Within PBEsol, YScGaN3 (space group P3m1) (-2.4% biaxial strain in the (0001) plane) is found to have an a of 3.155 Å, a c lattice constant of 7.788 Å, a density of 6.075 g/cm³, a nearest-neighbor distance averaged over all atoms of 2.209 Å, a minimum distance from Y to its nearest neighbors of 2.322 Å and a maximum distance from Y to its first-shell neighbors of 2.328 Å.
Within PBE, AgMgN (space group P6_3/mmc) is found to have a ΔH_f of 0.21 eV atom⁻¹.
Within PET-OMat-S (machine-learned potential), K2TeBr3I3 (space group R3m) is found to have a min. optical phonon freq. at Γ (imag. as negative) of -35.19 cm^-1.
Ti2VCN2 (space group P3m1) was studied in PBE, where its density of states within about 0.2 eV of the Fermi energy equals 0.468 states/eV per atom, its directionally averaged bare plasma frequency equals 5.000 eV, its ω_p (basal plane) equals 5.072 eV, its intraband plasma frequency ω_p (E ∥ c) equals 4.851 eV, its product of resistivity and electron mean free path, averaged over directions equals 9.312 10⁻¹⁶ Ω m² and its basal-plane ρλ equals 8.901 10⁻¹⁶ Ω m².
Ge3Si3N8 (space group R3) (+0.5% [0001] uniaxial strain) was studied in PBE, where its a equals 9.431 Å, its c lattice constant equals 5.824 Å, its density equals 4.599 g/cm³, its nearest-neighbor distance averaged over all atoms equals 1.775 Å, its minimum distance from Si to its nearest neighbors equals 1.743 Å and its maximum distance from Si to its first-shell neighbors equals 1.799 Å.
Within GW (G0W0 from PBE), anatase-type ZrO2 is found to have a calculated bandgap of 5.68 eV. In experiments on ZrO2 (P21/c), the band gap is 5.5 eV.
Within PBE, CsKTeCl6 (space group F-43m) (under uniaxial strain of +2% in the [110] direction, other dimensions fixed) is found to have a calculated smallest direct gap of 2.838 eV.
Within PET-OMat-S (machine-learned potential), NbTi3O8 (space group C2/m) (under biaxial strain of -0.75% in the (001) plane) is found to have an E(ε) − E(0) of 1.133 meV/atom and a ⟨σ_∥⟩ (tension positive) of -2.223 GPa.
WMoN2 (space group Pmm2) was studied in PBEsol+SOC, where its density of states within about 0.2 eV of the Fermi energy equals 0.528 states/eV per atom and its average v_F equals 5.184 10⁵ m/s.
Within MACE-MPA-0 (machine-learned potential), GaNbCGe (space group P3m1) is found to have an elastic stiffness constant C44 of 15.94 GPa.
Within mBJ, YLuAl2O6 (space group P-3m1) (under biaxial strain of +1.6% in the (10-10) plane) is found to have an electron effective mass m* of 0.46 m_e.
Pb3MgSnS5 (space group I4mm) (at 2 GPa) was studied in CHGNet 0.3.0 (machine-learned potential), where its average volume per atom equals 23.9 Å³ per atom.
InGa2Al2Sb5 (space group R3m) was studied in PBEsol, where its average volume per atom equals 30.1 Å³ per atom.
MnSe (space group F-43m) (ferromagnetically ordered) was studied in PBE, where its total magnetic moment per atom equals 2.28 μB per atom.
Zn2SSe (space group P-4m2) was studied in GW (G0W0 from PBE), where its calculated smallest direct gap equals 2.534 eV.
MgZnSi2O6 (space group Cm) was studied in PBEsol, where its minimum distance from Mg to its nearest neighbors equals 1.978 Å and its maximum distance from Mg to its first-shell neighbors equals 2.292 Å.